formula, symmetry, case, theory, remark, result, experiment
MgSn₂Pb₂S₅, R3m, -, r2SCAN-L, -, calculated bandgap energy 0.16 eV, -
MoAl₆O₁₂, R3̄, -, r²SCAN, -, cell volume per atom 9.0 Å^3/atom, -
Sn₂AlGaBa₃, Imm2, -, PET-MAD-S 1.6 (machine-learned potential), -, bulk modulus B0 32 GPa, -
HfZrTiNi4As3P, Pm, -2% biaxial strain in the (001) plane, r²SCAN, -, cell volume per atom 14.7 Å^3/atom, -
CoMnYGe₂, I4̄m2, -, DFT-LDA, -, DOS within ~0.2 eV of EF 1.012 states/eV per atom; spin polarisation near the Fermi level -51.20 %; maximum local spin moment 1.925 μB; E_MAE (easy axis > 0) -0.002 meV/atom; Ku -0.022 MJ/m³; orbital contribution to the magnetic moment of the most magnetic element 0.022 μB, -
Al₃N₂Sb, Immm, -, MVS, -, DOS within ~0.2 eV of EF 0.187 states/eV per atom, -
PtCo, Pnma, -, r²SCAN, -, cell volume per atom 13.3 Å^3/atom, PtCo (P4/mmm): volume = 13.34 Å³/atom (diffraction)
C₇F₅N, Pc, -, rVV10, doubtful, conduction-band effective mass 5.16 mₑ, -
C5BCl2MnO5, Fdd2, at 1 GPa, optB88-vdW, doubtful, reciprocal of the direction-averaged inverse hole effective mass 6.628 mₑ, -
Pd₅Ir₃, C2/c, -, vdW-DF2, -, enthalpy of formation 0.14 eV per atom, -
C₈H₁₈N₂Te₄, C2/m, -, DFT-LDA, -, conduction-band effective mass 1.28 mₑ, -
HgSrF₄, Cmcm, -, r²SCAN, doubtful, reciprocal of the direction-averaged inverse hole effective mass 1.659 mₑ, -
GaMn₃, Fm3̄m, -, LAK, not the ground state; doubtful: it includes the strain energy of another functional's geometry, enthalpy of formation 0.02 eV per atom, -
TaRbCs₂S₂Se₂, Ccc2, -, r²SCAN, -, enthalpy of formation -1.43 eV per atom, -
Ni₂PtCo₃W₂, Pmm2, -, N12, -, DOS within ~0.2 eV of EF 0.807 states/eV per atom, -
MoCrP₂, P6̄m2, "P6̄m2-ordered, unlike-pair fraction 6%", vdW-DF-cx, doubtful: it includes the strain energy of another functional's geometry, energy measured from that of the P6̄m2 ordering with an unlike-pair fraction of 12% 2.999 meV/atom, -